First-principles data

Formula  Space group  Case  observed  Method  Remark  Result
CuMgO₂  I4mm  -  -  r²SCAN+D3(BJ)  doubtful  lowest optical phonon at the zone centre (negative if imaginary) 50.68 cm⁻¹
PAt₃  R-3  -  -  TASK  -  electron effective mass 0.35 m_e
InTi₄SiC₂  P-6m2  -  -  DFT-HSE06  -  formation energy -0.9 eV/atom
Mo2IrPt5  Amm2  -2% biaxial strain in the (001) plane  -  DFT-r2SCAN  -  density of states within about 0.2 eV of the Fermi level 0.811 states/eV per atom; energy relative to the unstrained cell 20.01 meV/atom; mean in-plane stress, positive in tension -10.69 GPa
Pb₂IrLiO₆  R3  -  -  MACE-MPA-0 (machine-learned potential)  doubtful: it relaxed to a cell whose proportions differ from the given one's by over 8%  volume 14 Å³/atom
ZrSi₂O₆  C2  -  -  PBE0  -  calculated smallest direct gap 7.964 eV
PdCoSrO₆  P312  -  -  DFT-HSE06  -  magnetic moment 0.3 μB/atom
Cs₂HAuBr₆  I4/mmm  -  -  DFT-PBEsol  -  formation energy -1.0 eV/atom
CuNi₂Co₇  P3m1  at a pressure of 8 GPa  -  SevenNet-l3i5 (machine-learned potential)  -  volume 10 Å³/atom
AgCu2Sn5  Cm  -  -  r²SCAN+SOC  -  density of states within about 0.2 eV of the Fermi level 0.377 states/eV per atom
VNbK₂S₄  P-6m2  -  -  DFT-HSE06  doubtful  electron effective mass 0.40 m_e
Pd₂Te₃  R-3m  -  -  PET-OMat-S (machine-learned potential)  doubtful: it includes the strain energy of another functional's geometry  formation energy -0.3 eV/atom
Co₅FeMn₆  Immm  -  -  DFT-r2SCAN  -  density of states within about 0.4 eV of the Fermi level 0.649 states/eV per atom; spin polarisation near the Fermi level 75.45 %; largest spin moment on one atom 3.064 μB
InNaAsH  P6₃mc  -  -  DD-RSH-CAM  -  calculated smallest direct gap 1.833 eV
C₁₆H₄Cl₄N₄  P-1  at a pressure of 6 GPa  C16H4Cl4N4 (P-1) at ambient pressure: volume 12.89 Å³/atom (296 K, diffraction)  HSE06+D3  -  volume 10 Å³/atom
Ge3SiC4  P-6m2  +2% uniaxial strain along [11-20]  -  rev-vdW-DF2  -  electron effective mass 0.36 m_e
LiNCO  R3m  -  -  QSGW  -  calculated band gap 8.8 eV
Pb₄GeSe₂Te₃  I4mm  -  -  DFT-PBEsol  -  hole mass (harmonic mean over directions) 0.131 m_e
BaCaRu2O6  Pmn21  at 7.5 GPa  -  PBEsol+DMFT  -  largest lasting moment of a d shell in the paramagnet 1.110 μB; largest instantaneous moment of a d shell 1.813 μB; mass enhancement of the quasiparticles 2.337
Au₂Rb₂Cs₂PAs  Pm  -  -  DFT-HSE06  -  calculated band gap 1.4 eV
AlCuTi₂  Pmmm  -  -  DFT (LDA)  -  density of states within about 0.2 eV of the Fermi level 0.901 states/eV per atom
Ti₂Mn₂CSi₂  I4/mmm  -  -  RPA@PBEsol  doubtful: it includes the strain energy of another functional's geometry  formation energy -0.5 eV/atom
ZnCoRhTa  F-43m  +3.6% (110) biaxial strain, out-of-plane dimension fixed  -  TM  -  density of states within about 0.2 eV of the Fermi level 0.416 states/eV per atom; mean Fermi velocity 3.021 10⁵ m/s; spin polarisation near the Fermi level 91.25 %; largest spin moment on one atom 1.051 μB
AuFeFBr3  P1  -  -  r²SCAN+D3(BJ)  -  formation energy -0.9 eV/atom